Simulation summary

When In2GaPBi2 (P3m1) is calculated with r²SCAN, the volume is 31.9 Å³/atom. We ran HSE06 on orthorhombic YCo2SiAs (Fmm2, orthorhombic) (remark: doubtful) and found that its volume is 15.5 Å³/atom. We ran HSE06+D3(BJ) on trigonal Ti3S5O (P31m, trigonal) and found that its volume is 17.3 Å³/atom. When ilmenite magnesium titanate is calculated with PBEsol, the volume is 10.2 Å³/atom. As measured, it has a volume of 10.25 Å³/atom (diffraction). We ran PBEsol on hexagonal BaAuSi (P-6m2, hexagonal) and found that its volume is 26.3 Å³/atom. When trigonal Ag2ThBr6 (P-31m, trigonal) is calculated with rVV10, the volume is 30.8 Å³/atom. When tetragonal CsRbGeBr4 (I4mm, tetragonal) is calculated with PBEsol, the volume is 36.5 Å³/atom. When tetragonal CaMgZn2Cd (I-4m2, tetragonal) is calculated with r2SCAN+D4, the volume is 21.5 Å³/atom. When NiSnO3 (R-3) is calculated with HISS, the volume is 10.9 Å³/atom. We ran optB88-vdW on orthorhombic molybdenum phosphide (MoP) (Cmcm, orthorhombic) and found that its volume is 14.4 Å³/atom. Experiment gives MoP (P-6m2) a volume of 14.35 Å³/atom (diffraction). When tetragonal MgBe2ZnS4 (P-42m, tetragonal) is calculated with PBEsol+U, the volume is 17.1 Å³/atom. We ran HSE06 on orthorhombic Al2PSb (Pmc2_1, orthorhombic) and found that its volume is 24.6 Å³/atom.